BeHfSi in P63/mmc, Sn substituting for Si, 1 in 24
functional: r2SCAN
calculated gap between the highest occupied and lowest unoccupied levels: 0.000 eV

Heusler TiCo2Al in Fm-3m
functional: LDA
average DOS within approximately ±0.4 eV of the Fermi level: 0.749 states/eV per atom
spin polarization around the Fermi energy: 15.42 %
maximum atom-resolved spin moment: 0.361 μ_B
lab value: ordered moment = 0.35 μB (for Co)